Simulation summary

GAM predicts that IrSiTe [P2₁/c] has a theoretical direct band gap of 1.055 eV.

r2SCAN gives β-gallium oxide (-1.5% biaxial strain in the (010) plane) (remark: without LO-TO splitting) a highest phonon wavenumber at q = 0 (without LO–TO splitting) of 785 cm-1. Measurements on Ga2O3 (C2/m) find a highest zone-centre phonon of 767 cm⁻¹ (at room temperature, by Raman scattering, on a single crystal).